Compound & Space group & System & Functional & Remark & Highest optical phonon frequency at Γ [cm-1] & lab value \\
\hline
ordered Sc$_{0.5}$In$_{0.5}$N & R$\bar{3}$m & - & PET-MAD-S 1.6 (machine-learned potential) & without LO-TO splitting & 607 & - \\
potassium lanthanum sulfide (KLaS$_{2}$) & R$\bar{3}$m & +1.5% isotropic strain within the (0001) plane & PBEsol & without LO-TO splitting & 232 & - \\
WSiC$_{2}$ & P6$_{3}$mc & - & PET-OMat-S (machine-learned potential) & without LO-TO splitting & 796 & - \\
ZrVC & R3m & - & PBEsol & without LO-TO splitting & 620 & - \\
YAgSb2 & P4/nmm & - & PBEsol & without LO-TO splitting & 169 & - \\
NaZnGe & P4/nmm & - & PBEsol & without LO-TO splitting & 196 & - \\
rock-salt NbC & Fm-3m & - & PBE & without LO-TO splitting & 518 & zone-centre TO phonon = 17 THz (zone-centre optical mode, TO and LO not distinguished) \\
SnN$_{3}$ & R$\bar{3}$m & - & r2SCAN & without LO-TO splitting & 1019 & - \\
zinc blende aluminum arsenide & F$\bar{4}$3m & - & PBEsol & without LO-TO splitting & 354 & highest zone-centre phonon = 363 cm⁻¹ (zinc blende, Raman) \\
B2 PdCu & - & - & PET-OMAD-S (machine-learned potential) & without LO-TO splitting & 220 & - \\
rock salt strontium telluride & Fm$\bar{3}$m & +0.8% isotropic strain within the (001) plane & PBEsol & without LO-TO splitting & 122 & - \\
MoCo2Al & P4/mmm & - & r2SCAN & without LO-TO splitting & 366 & - \\